Benchmark for alpha-Cs2CdI4 (P21/m)

### Volume
| source | value | notes |
|---|---|---|
| PET-MAD-S 1.6+D3(BJ) (machine-learned potential) | 47.52 Å³/atom | calculated |
| DFT-r2SCAN | 50.61 Å³/atom | calculated |
| r2SCAN+rVV10 | 47.39 Å³/atom | calculated |
| DFT-PBEsol | 47.53 Å³/atom | calculated |
| lab | 48.51 Å³/atom | diffraction |